| Compound | Space group | System | Functional | Remark | Result | measured |
|---|---|---|---|---|---|---|
| orthorhombic KScRu2O6 | Amm2, #38 | - | r²SCAN | - | density of states within about 0.2 eV of the Fermi level 0.347 states/eV per atom; spin polarisation near the Fermi level -59.91 %; largest spin moment on one atom 1.423 μB | - |
| BaSrCoNiO5 | Pmmm | -4.5% biaxial strain in the (100) plane, other dimensions held | GGA-PBE | - | density of states within about 0.2 eV of the Fermi level 0.730 states/eV per atom; spin polarisation near the Fermi level -73.52 %; largest spin moment on one atom 2.073 μB; energy relative to the unstrained cell 51.02 meV/atom; mean in-plane stress, positive in tension -15.32 GPa | - |
| tetragonal barium manganese arsenide (BaMn2As2) | I4/mmm, #139 | at 20 GPa | optB88-vdW | - | density of states within about 0.2 eV of the Fermi level 0.625 states/eV per atom; spin polarisation near the Fermi level -8.91 %; largest spin moment on one atom 1.545 μB | BaMn2As2 (tetragonal ThCr2Si2-type, I4/mmm) at ambient pressure: ordered moment = 3.88 μB (for Mn, 10 K, neutron powder diffraction) |
| niobium diselenide (NbSe2) | - | isolated sheet, on the lattice of MoSe2 | GFN1-xTB (tight binding) | - | density of states within about 0.2 eV of the Fermi level 1.599 states/eV per atom | - |
| tetragonal ruthenium dioxide (RuO2) | P42/mnm, #136 | at 1.5 GPa | WC | - | density of states within about 0.2 eV of the Fermi level 0.583 states/eV per atom | - |
| hexagonal dicobalt silicide (Co2Si) | P63/mmc, #194 | - | GGA-PBEsol | - | density of states within about 0.2 eV of the Fermi level 0.889 states/eV per atom | - |
| Fe3SeO6 | R3 | - | rSCAN | - | density of states within about 0.2 eV of the Fermi level 0.871 states/eV per atom; spin polarisation near the Fermi level -12.41 %; largest spin moment on one atom 3.881 μB | - |
| monoclinic TaNb2CO2 | Cm, #8 | on the lattice of TaNb2CN2 | GGA-PBE | - | density of states within about 0.2 eV of the Fermi level 0.510 states/eV per atom | - |
| L10 CoPt | P4/mmm, #123 | - | GGA-PBE | - | density of states within about 0.2 eV of the Fermi level 1.069 states/eV per atom; mean Fermi velocity 3.932 10⁵ m/s; spin polarisation near the Fermi level -62.41 %; largest spin moment on one atom 1.846 μB | ordered moment = 1.7 μB (for Co, on a powder) |
| tetragonal Si2CGe | P-4m2, #115 | -3% uniaxial strain along [100] | GFN1-xTB (tight binding) | - | density of states within about 0.2 eV of the Fermi level 0.137 states/eV per atom; energy relative to the unstrained cell 8.027 meV/atom; uniaxial stress, positive in tension -5.188 GPa | - |
| tetragonal CaNi2P2 | I4/mmm, #139 | +3.6% uniaxial strain along [001] | WC | - | density of states within about 0.2 eV of the Fermi level 0.471 states/eV per atom | - |
| Mo2NbN3 | P-6 | on the lattice of Ta2NbN3 | PBEsol+SOC | - | density of states within about 0.2 eV of the Fermi level 0.850 states/eV per atom | - |
| C15 ZrMo2 | - | -0.8% biaxial strain in the (001) plane | vdW-DF-cx | - | density of states within about 0.2 eV of the Fermi level 0.546 states/eV per atom; energy relative to the unstrained cell 1.850 meV/atom; mean in-plane stress, positive in tension -2.006 GPa | - |
| monoclinic TaNbCN | Cm, #8 | - | SCAN | - | density of states within about 0.2 eV of the Fermi level 0.505 states/eV per atom; mean Fermi velocity 3.510 10⁵ m/s | - |
| trigonal Ti2NbCN2 | P3m1, #156 | - | GGA-PBE | - | density of states within about 0.2 eV of the Fermi level 0.397 states/eV per atom; Drude plasma energy (mean over directions) 6.088 eV; Drude plasma energy (in the basal plane) 6.130 eV; Drude plasma energy (along c) 6.001 eV; resistivity times mean free path, ρλ (mean over directions) 8.645 10⁻¹⁶ Ω m²; resistivity times mean free path, ρλ (in the basal plane) 8.498 10⁻¹⁶ Ω m² | - |
| rhombohedral Zn2Sn2C3 | R3m, #160 | - | r²SCAN+rVV10 | - | density of states within about 0.2 eV of the Fermi level 0.124 states/eV per atom | - |
| rhombohedral PtCoO2 | R-3m, #166 | - | GGA-PBE | doubtful | density of states within about 0.2 eV of the Fermi level 0.160 states/eV per atom | - |
| trigonal MoReS3Te | P3m1, #156 | - | PBE+D3(BJ) | - | density of states within about 0.2 eV of the Fermi level 0.360 states/eV per atom | - |
| cubic perovskite CaNbO3 | Pm-3m | - | r²SCAN | - | density of states within about 0.2 eV of the Fermi level 0.233 states/eV per atom | - |
| tetragonal LaRu2Ge2 | I4/mmm, #139 | - | WC | - | density of states within about 0.2 eV of the Fermi level 0.464 states/eV per atom | - |
| trigonal Ru2NiGe2Si | P3m1, #156 | at 9 GPa | GGA-PBE | - | density of states within about 0.2 eV of the Fermi level 0.949 states/eV per atom | - |
| orthorhombic CoNiGe2 | Pmn21, #31 | - | LDA | - | density of states within about 0.2 eV of the Fermi level 0.367 states/eV per atom | - |
| hexagonal TiCoGe | P-62m, #189 | +1.2% biaxial strain in the (11-20) plane | GGA-PBE | - | density of states within about 0.2 eV of the Fermi level 0.804 states/eV per atom; spin polarisation near the Fermi level 9.96 %; largest spin moment on one atom 0.235 μB; energy relative to the unstrained cell 3.522 meV/atom | - |
| orthorhombic Zr3MoN2 | Imm2, #44 | - | LDA | - | density of states within about 0.2 eV of the Fermi level 0.553 states/eV per atom | - |